Formula & Symmetry & System & Functional & Remark & Result & experiment \\
\hline
tetragonal Sn₄HgPt₃Ba₂ & P4̄m2, No. 115 & - & r2SCAN meta-GGA & doubtful & density of states within about 0.2 eV of the Fermi level 0.416 states/eV per atom & - \\
trigonal ordered BaAl₀.₅Ga₀.₅SnH & P3m1, No. 156 & - & DFT (PBEsol) & doubtful & electron effective mass 0.08 m_e & - \\
InSCl & R3m & - & GLLB-SC & - & computed smallest direct gap 3.897 eV & - \\
monoclinic ordered SnS₁.₅Se₀.₅ & C2/m, No. 12 & - & TM & doubtful: it includes the strain energy of another functional's geometry & formation energy -0.54 eV/atom & - \\
cubic GaPd & Pm3̄m, No. 221 & - & HSE06 hybrid DFT & - & density of states within about 0.2 eV of the Fermi level 0.293 states/eV per atom; mean Fermi velocity 10.39 10⁵ m/s; shear modulus (Hill average) 30.55 GPa; Young's modulus (Hill average) 85.61 GPa; elastic constant C11 170.6 GPa; elastic constant C12 131.2 GPa & - \\
trigonal CdPb₅S₃Te₃ & P3m1, No. 156 & - & WC & - & volume 28.1 Å³/atom & - \\
cubic RhCuRb₂F₆ & Fm3̄m, No. 225 & - & PET-MAD-S 1.6+D3(BJ) (machine-learned potential) & - & lowest optical phonon at the zone centre (negative if imaginary) 98.60 cm⁻¹ & - \\
tetragonal In₂Ba₃O₆ & I4/mmm, No. 139 & - & HSE06 hybrid DFT & - & computed band gap 2.10 eV & band gap = 2.8 eV (tetragonal, powder) \\
tetragonal NiTa₄ & I4/m, No. 87 & - & DFT (PBEsol) & - & density of states within about 0.2 eV of the Fermi level 1.067 states/eV per atom & - \\
hexagonal AlLiO₂ & P6₃/mmc, No. 194 & P = 4 GPa & r2SCAN meta-GGA & - & computed band gap 4.72 eV & - \\
tetragonal PuO₂ & I4₁/amd, No. 141 & - & DFT (PBEsol) & - & formation energy -3.21 eV/atom & PuO2 (Fm-3m): formation enthalpy = -252.8 kcal/mol, or -3.654 eV/atom (298 K) \\
cubic CO₂ & Pa3̄, No. 205 & - & DFT-LDA & doubtful & hole mass (harmonic mean over directions) 3.510 m_e & - \\